- SrCrMn2F8 [Cmmm], (100) surface, 10.5 Å film: HSE06 (remark: not the ground state) calculated band gap 2.29 eV
- Ti5Se4 [I4/m]: HSE06 calculated band gap 0.00 eV
- Al2Si2P3Br3 [P31m], sheet, 3 layers: GW (G0W0 from r2SCAN) calculated band gap 3.30 eV
- Ag2HgGeS3Se [Cm], (010) surface, 11.9 Å film: HISS+SOC calculated band gap 2.23 eV
- Cu2ZnI4 (101) surface [I-42m], 10.6 Å film: sX-LDA calculated band gap 3.50 eV; vs experiment: Cu2ZnI4 (I-42m): band gap 3.1 eV (film, optical absorption)
- MnIr5, (010) film, about 11 Å thick, with Pt for the outermost Ir: HISS calculated band gap 0.00 eV
- Nb8Rh [I4/mmm], (110) surface, 6.8 Å film: TM calculated band gap 0.00 eV
- MgRuNiAl (110) surface [F-43m], 16.8 Å film: HSE06 calculated band gap 0.00 eV